alpha-Sn, (111) face, 3.8 Å film with H-terminated surfaces
functional: r²SCAN
calculated minimum direct band gap: 0.868 eV
experiment: bulk Sn (Fd-3m): band gap 0 eV (at an unstated temperature)

BS4V (I-4), (100) face, 5.0 Å thin film
functional: HSE06
calculated minimum direct band gap: 1.629 eV

YScAlN3 (P3m1), (11-20) surface, 8.0 Å film
functional: r²SCAN
calculated minimum direct band gap: 1.270 eV

LiSbZn (P6_3mc), (11-20) face, 8.7 Å thin film
functional: LDA
calculated minimum direct band gap: 0.875 eV

MgHf2O5 (Cmcm)
functional: HSEsol
calculated minimum direct band gap: 6.291 eV

vacancy-ordered double perovskite Rb2TiCl6 (Fm-3m), (111) surface, 11.4 Å film
functional: LDA
calculated minimum direct band gap: 2.130 eV

As2Se3 (R-3m), nanosheet, 1 layer thick
functional: HSE06
calculated minimum direct band gap: 1.509 eV
experiment: bulk As2Se3 (phase not stated): smallest direct gap 2.2 eV (single crystal, optical absorption and photoconduction)

AlAsGa2P2 (P3m1), (11-20) face, 3.9 Å thin film
functional: HSE06@PBE
calculated minimum direct band gap: 2.733 eV

CdZrCSe (P3m1)
functional: PW91
calculated minimum direct band gap: 1.109 eV

baddeleyite-type O2Ti
functional: HSEsol
calculated minimum direct band gap: 3.821 eV
experiment: O2Ti (anatase, I41/amd): smallest direct gap 3.5 eV

C2Si (P3m1), (11-20) face, 8.8 Å thin film
functional: HSE03
remark: doubtful: the step to a band edge, which was taken from another method's bands, may not hold here
calculated minimum direct band gap: 0.458 eV

AlGaN2 (P3m1)
functional: HSE06@PBE
calculated minimum direct band gap: 4.198 eV